Simulation summary

Formula  Space group  Case  Method  Remark  Result  experiment
ScGa₂AlN₄  Cmm2  -  r²SCAN  doubtful: it includes the strain energy of another functional's geometry  formation energy -1.0 eV per atom  -
covellite copper(II) sulfide  -  uniaxial strain ε = +3.6% along [0001]  revPBE  -  volume 18 Å³ per atom  unstrained CuS (P63/mmc): volume 17.04 Å³/atom (diffraction)